Simulation summary

HISS gives a (100) slab of CuIr (slab thickness ca. 11 Å, Miller indices {111} in the underlying cubic lattice, Pt substitution at the outermost Cu positions) a theoretical band-gap energy of 0.0 eV.

DFT (r2SCAN) gives Cu5Ru (space group Pm) a theoretical band-gap energy of 0.0 eV.

DFT (r2SCAN) predicts that the (100) face of AuRbS2Se (space group C2/c) (12.1-Å-thick slab) has a theoretical band-gap energy of 1.8 eV.

When Cd0.6Zn0.4Se (alloy, hexagonal wurtzite, P63mc) is measured, the band gap is 2.2 eV (film, 300 K, optical transmission). vdW-DF-cx+U predicts that Cd3Zn2Se5 (space group Cm) has a theoretical band-gap energy of 0.7 eV.

hybrid DFT (HSE06) predicts that the (010) face of Ba2Bi2Ge (space group C2/m) (4.6-Å-thick slab) has a theoretical band-gap energy of 0.0 eV.

hybrid DFT (HSE06) predicts that the (110) face of AlInS2 (space group C2/m) (5.1-Å-thick slab) has a theoretical band-gap energy of 3.3 eV.

HSE12 gives HfIn2Pd12Zr (space group I4/mmm) a theoretical band-gap energy of 0.0 eV.

DFT-PBEsol predicts that the (110) surface of Fe4Ir (space group I4/m) (9.1 Å film) has a theoretical band-gap energy of 0.0 eV.

HSE03 predicts that the (100) face of Pd6SiZn (space group I4/mmm) (4.0-Å-thick slab) has a theoretical band-gap energy of 0.0 eV.

DFT (LDA) gives the (100) surface of BaBiS2F (space group P4/nmm) (10.5 Å film) (remark: doubtful: the gap is so narrow that the bands may be crossed or inverted) a theoretical band-gap energy of 0.1 eV.

TASK predicts that the (100) surface of BaMg2As2 (space group I4/mmm) (4.3 Å film) has a theoretical band-gap energy of 2.6 eV.

rVV10 predicts that a (100) slab of CdK2SiTe4 (ca. 13 Å thick, in the ordered crystal's own setting, outermost Te sites occupied by S) has a theoretical band-gap energy of 1.6 eV.

hybrid DFT (HSE06) gives Ga2GeLaSi (space group P3m1) a theoretical band-gap energy of 0.0 eV.

DFT-PBEsol gives Si2Ta2V (space group P4/mbm) a theoretical band-gap energy of 0.0 eV.

r2SCAN+SOC gives BiCuSe3Sr (space group P21/m) a theoretical band-gap energy of 0.3 eV.

HSE03 gives the (11-20) face of As2Ge2KNa (space group P3m1) (3.8-Å-thick slab) a theoretical band-gap energy of 1.3 eV.